Simulation summary

Q: What does r²SCAN give for NbSi₆Ta₂ [C222, No. 21]?
A: The lattice parameter a is 4.786 Å, the b is 8.289 Å, the lattice parameter c is 6.562 Å, the ρ is 7.952 g/cm³, the mean nearest-neighbour distance is 2.568 Å and the minimum first-shell distance around Si is 2.550 Å.

Q: What does GGA-PBE give for Al₂AsGa₂Sb₃ [Fmm2, No. 42]?
A: The lattice parameter a is 8.639 Å, the b is 8.640 Å, the lattice parameter c is 12.17 Å, the ρ is 4.634 g/cm³ and the mean nearest-neighbour distance is 2.580 Å.

Q: What does r²SCAN give for InGa2Sb3 [Imm2]?
A: The lattice parameter a is 4.431 Å, the b is 13.30 Å, the lattice parameter c is 6.287 Å, the ρ is 5.551 g/cm³ and the mean nearest-neighbour distance is 2.684 Å.

Task: estimate the GGA-PBE result for CuAu-ordered AsGa₂P [P-4m2, No. 115].
Answer: lattice parameter a 3.977 Å, lattice parameter c 5.624 Å, ρ 4.581 g/cm³ and mean nearest-neighbour distance 2.421 Å

Q: What does GGA-PBE give for CdInAlO4 [R3m] (at 5 GPa)?
A: The lattice parameter a is 3.319 Å, the lattice parameter c is 27.10 Å, the ρ is 6.133 g/cm³, the mean nearest-neighbour distance is 1.998 Å, the minimum first-shell distance around Al is 1.841 Å and the maximum first-shell bond length around aluminum is 1.917 Å.

Q: What does PBE+D3(BJ) give for tungsten disulfide (WS₂) [P6₃/mmc, No. 194] (-3% equibiaxial strain in (0001))?
A: The lattice parameter a is 3.059 Å, the lattice parameter c is 12.26 Å, the ρ is 8.292 g/cm³, the mean nearest-neighbour distance is 2.390 Å, the minimum first-shell distance around S is 2.390 Å and the maximum first-shell bond length around sulfur is 2.390 Å.
Experiment gives unstrained WS2 (hexagonal, P63/mmc) a = 3.155, c = 12.35 Å and a density of 7.6 g/cm³ (298 K).

Q: What does GGA-PBEsol give for CuGaO2 [Cmc21] (at 10 GPa)?
A: The lattice parameter a is 3.071 Å, the b is 5.858 Å, the lattice parameter c is 9.446 Å, the ρ is 6.460 g/cm³, the mean nearest-neighbour distance is 1.850 Å and the minimum first-shell distance around O is 1.814 Å.
When CuGaO2 (R-3m) at ambient pressure is measured, the density is 6.034 g/cm³ (X-ray).

Q: What does GGA-PBE give for MoO₆W [Pmm2, No. 25] (P = 5 GPa)?
A: The lattice parameter a is 3.768 Å, the b is 7.490 Å, the lattice parameter c is 3.938 Å, the ρ is 5.614 g/cm³, the mean nearest-neighbour distance is 1.820 Å and the minimum first-shell distance around W is 1.772 Å.

Task: estimate the r²SCAN result for Si₅Sn [P3m1, No. 156].
Answer: lattice parameter a 3.976 Å, lattice parameter c 9.782 Å, ρ 3.214 g/cm³, mean nearest-neighbour distance 2.386 Å, minimum first-shell distance around Sn 2.508 Å and maximum first-shell bond length around tin 2.596 Å

Task: estimate the PBE+U result for MgEuLaCu11 [Pmc21].
Answer: lattice parameter a 5.228 Å, b 10.38 Å and lattice parameter c 8.226 Å

Q: What does GGA-PBE give for CaBaSn2O6 [Amm2] (at 8 GPa)?
A: The lattice parameter a is 4.095 Å, the b is 8.003 Å, the lattice parameter c is 8.153 Å, the ρ is 6.350 g/cm³, the mean nearest-neighbour distance is 2.144 Å and the Ba-site bond length averaged over the 8 nearest neighbours is 2.765 Å.

Q: What does r²SCAN give for Na2PdC2 [P-3m1] (at 10 GPa)?
A: The lattice parameter a is 4.070 Å, the lattice parameter c is 5.183 Å, the ρ is 3.941 g/cm³, the mean nearest-neighbour distance is 1.852 Å, the minimum first-shell distance around Na is 2.396 Å and the maximum first-shell bond length around sodium is 2.396 Å.
In the lab, Na2PdC2 (P-3m1) at ambient pressure shows a = 4.464 Å (powder diffraction).

Q: What does GGA-PBEsol give for BrFePRb [Cc, No. 9] (remark: doubtful)?
A: The lattice parameter a is 7.327 Å, the b is 11.82 Å, the lattice parameter c is 5.240 Å, the ρ is 3.953 g/cm³, the mean nearest-neighbour distance is 2.479 Å and the cell angle beta (conventional cell) is 110.9 °.

Q: What does GGA-PBE give for hafnium germanate (HfGeO₄) [Cmmm, No. 65] (+1.5% [010] uniaxial strain)?
A: The lattice parameter a is 6.572 Å, the b is 6.800 Å, the lattice parameter c is 3.064 Å, the ρ is 7.641 g/cm³, the mean nearest-neighbour distance is 1.963 Å and the minimum first-shell distance around Ge is 1.920 Å.

Task: estimate the GGA-PBEsol result for Ba2SrTi3O9 [P4/mmm].
Answer: lattice parameter a 3.944 Å, lattice parameter c 11.83 Å, ρ 5.863 g/cm³ and mean nearest-neighbour distance 2.125 Å

Q: What does LDA give for trigonal tellurium [P3₁21, No. 152]?
A: The lattice parameter a is 4.280 Å, the lattice parameter c is 5.943 Å, the ρ is 6.742 g/cm³ and the mean nearest-neighbour distance is 2.911 Å.
As measured, it has a = 4.457, c = 5.929 Å (trigonal, 300 K) and a density of 6.24 g/cm³ (hexagonal-rhombohedral, 293 K).

Task: estimate the GGA-PBE result for NbNi₁₁Pr [Imm2, No. 44].
Answer: lattice parameter a 4.708 Å, b 8.357 Å and lattice parameter c 8.442 Å

Task: estimate the r²SCAN result for Ba3MgNb2O9 [P-3m1].
Answer: lattice parameter a 5.782 Å, lattice parameter c 7.096 Å, ρ 6.192 g/cm³, mean nearest-neighbour distance 2.165 Å, minimum first-shell distance around Nb 1.925 Å and maximum first-shell bond length around niobium 2.098 Å
Experiment gives it a = 5.77, c = 7.08 Å (hexagonal perovskite, ceramic, X-ray diffraction) and a density of 6.211 g/cm³ (hexagonal perovskite, ceramic, X-ray density).

Q: What does GGA-PBE give for CeGd₃O₄ [Amm2, No. 38]?
A: The lattice parameter a is 3.830 Å, the b is 7.669 Å, the lattice parameter c is 10.84 Å, the ρ is 7.053 g/cm³, the mean nearest-neighbour distance is 2.335 Å and the minimum first-shell distance around Ce is 2.320 Å.

Task: estimate the rev-vdW-DF2 result for Ge₂Sc₂Te₅ [P-3m1, No. 164].
Answer: lattice parameter a 4.169 Å, lattice parameter c 17.07 Å, ρ 5.645 g/cm³, mean nearest-neighbour distance 2.916 Å, minimum first-shell distance around Ge 2.964 Å and maximum first-shell bond length around germanium 2.993 Å

Task: estimate the GGA-PBEsol result for Co₃Mn [R-3m, No. 166].
Answer: lattice parameter a 7.912 Å, lattice parameter c 2.436 Å, ρ 8.741 g/cm³, mean nearest-neighbour distance 2.424 Å, minimum first-shell distance around Co 2.424 Å and maximum first-shell bond length around cobalt 2.436 Å

Q: What does GGA-PBEsol give for a two-dimensional structure of NbReS₄?
A: The lattice parameter a is 3.166 Å, the b is 5.487 Å, the mean nearest-neighbour distance is 2.391 Å, the z_max − z_min of the atomic positions is 3.191 Å, the minimum first-shell distance around Re is 2.380 Å and the maximum first-shell bond length around rhenium is 2.387 Å.

Q: What does rev-vdW-DF2 give for GeO₂Sn [Cm, No. 8]?
A: The lattice parameter a is 4.950 Å, the b is 4.592 Å, the lattice parameter c is 11.67 Å, the ρ is 5.597 g/cm³, the mean nearest-neighbour distance is 2.055 Å and the cell angle beta (conventional cell) is 91.50 °.

Task: estimate the GGA-PBE result for vanadium dioxide(B) (+1.6% equibiaxial strain in (001)).
Answer: lattice parameter a 12.19 Å, b 3.773 Å, lattice parameter c 6.350 Å, ρ 3.953 g/cm³, mean nearest-neighbour distance 1.823 Å and minimum first-shell distance around O 1.711 Å
Experiment gives VO2 (C2/m) a = 12.03, b = 3.69, c = 6.42 Å (powder, on the paper's own axes). Experiment gives unstrained VO2 (VO2(B), C2/m) a density of 4.05 g/cm³.